First-principles data

Formula, Symmetry, Case, Theory, Result, measured
Sr3Ca3SnGeS8, #160, -, r2SCAN+rVV10, cell volume per atom 24.8 Å³/atom, -
BaAu2SnTe4, #20, -, r2SCAN meta-GGA, net spin moment 0.00 Bohr magnetons per atom, -
SnGeTe2, #8, temperature: 300, Boltzmann equation in r2SCAN, average lattice thermal conductivity at 300 K from the Boltzmann transport equation with r2SCAN 1.60 W/(m K); lowest principal lattice thermal conductivity at 300 K from the phonon Boltzmann equation with r2SCAN force constants 1.00 W/(m K); highest-to-lowest directional ratio of lattice thermal conductivity κ_l at 300 K obtained by solving the BTE with r2SCAN force constants 1.92; r2SCAN BTE mode-averaged phonon linewidth normalized by frequency at 300 K 2.63 %; fraction of the phonon thermal conductivity carried by interband tunneling at 300 K (r2SCAN BTE) 6.24 %, -
HgSiN, #164, -, "r2SCAN+rVV10, from the Fermi surface", mean free-carrier plasma frequency ω_pl 4.60 eV, -
Ir2Si, #225, -, r2SCAN meta-GGA, cell volume per atom 14.7 Å³/atom, -
Hf(SeO3)2 (hafnium(IV) selenite), #148, -, a fit to the RPA's screening (on r2SCAN's bands), screening parameter μ 1.32 Å⁻¹, -
Sb2Te, #12, -, rev-vdW-DF2, net spin moment 0.00 Bohr magnetons per atom, -
AlSb, Cm, -, r2SCAN+rVV10, cell volume per atom 30.5 Å³/atom, AlSb (F-43m): volume = 28.86 Å³/atom (diffraction)
Rb3KLi2Fe2F12, #160, -, "r2SCAN, Reuss's bound at 300 K", "B_R (300 K, r2SCAN) 38.7 GPa", -
ZnSn2TeO8, C2/m, -, r2SCAN meta-GGA, calculated E_g (direct) 1.68 eV, -
Ga2Te5 (digallium pentatelluride), #87, -, r2SCAN+rVV10, cell volume per atom 31.4 Å³/atom, -
Ni5MnTi2O12, #146, -, r2SCAN+U, net spin moment 0.00 Bohr magnetons per atom, -
AgGe2P3, #44, (100) surface plane, r2SCAN+rVV10, surface formation energy 0.78 J/m^2, -
CdSb2, #98, -, r2SCAN+rVV10, formation energy from the elements -0.04 eV/atom, -
Sc2InP, #194, at: M, "a learned potential, harmonic, on a structure that the potential relaxed and DFT didn't", "frequency of the softest zone-centre optic mode with a machine-learning interatomic potential (negative when imaginary) 65 cm-1; ω_max(Γ) (MLIP, no LO-TO splitting) 369 cm-1; lowest phonon frequency at cell-doubling wavevectors from a machine-learning potential (negative if imaginary) 20 cm-1; largest imaginary phonon frequency from a machine-learning potential (given as negative, 0 if none) 0 cm-1; upper limit of the phonon spectrum predicted by an ML potential 378 cm-1; mean phonon frequency ⟨ω⟩ (MLIP) 200 cm-1", -
TiNb2, #164, -, r2SCAN+rVV10, K_0 156 GPa, -